First-principles data

With vdW-DF3-opt1, we obtain for C1 I2 Sc2 (P-3m1, No. 164) ((0001) plane strained biaxially by -0.5%) a volume of 22.4 Å^3/atom. With DFT (PBEsol), we obtain for Cu1 Mn4 V5 (P4/mmm, No. 123) (at 9 gigapascals) a volume of 11.2 Å^3/atom. Calculations on Ge1 S4 Si1 (I-4, No. 82) ((100) plane strained biaxially by -2%) with DFT (PBEsol) yield a volume of 21.8 Å^3/atom. Calculations on Co9 Hf1 Zr2 (R-3m, No. 166) ((0001) plane strained biaxially by -2%) with DFT (r2SCAN) yield a volume of 12.3 Å^3/atom. With DFT (PBEsol), we obtain for Ba1 S4 Sn1 Sr1 (P2_1/m, No. 11) a volume of 27.5 Å^3/atom. Calculations on Ag1 Ru5 Ta4 (C2/m, No. 12) with DFT (PBEsol) yield a volume of 15.4 Å^3/atom. With r2SCAN+D3(BJ), we obtain for CS2 (Cmce) a volume of 25.8 Å^3/atom. Calculations on Ca1 La1 Mg6 (P-6m2, No. 187) with PBEsol+U yield a volume of 26.6 Å^3/atom. With PET-OMat-S (machine-learned potential), we obtain for Cu2 Sn1 Te3 (Imm2, No. 44) a volume of 29.4 Å^3/atom. Calculations on Fe5 Ir1 Si2 (P-4m2, No. 115) with SOGGA11 yield a volume of 12.0 Å^3/atom. Calculations on Ga2Al4As5P (P3m1) with DFT (r2SCAN) yield a volume of 22.4 Å^3/atom. Calculations on C3 Ge1 Si3 Sn1 (P3m1, No. 156) ([0001] axis strained uniaxially by -1%) with rMS-RPBEl yield a volume of 14.1 Å^3/atom. With r2SCAN+D3(BJ), we obtain for Hf2 Se6 Ti1 (R-3, No. 148) a volume of 24.0 Å^3/atom. With DFT (PBEsol), we obtain for B1 niobium carbide a volume of 11.0 Å^3/atom. As measured, it has a volume of 11.16 Å³/atom (diffraction). Calculations on Ag1 As2 In3 S2 (P-4m2, No. 115) with DFT (LDA) yield a volume of 25.3 Å^3/atom. Calculations on delafossite ScCuO2 (R-3m) (+4.5% biaxial strain in the (0001) plane) with TPSS yield a volume of 13.8 Å^3/atom. In the lab, unstrained ScCuO2 (R-3m) shows a volume of 12.75 Å³/atom (diffraction).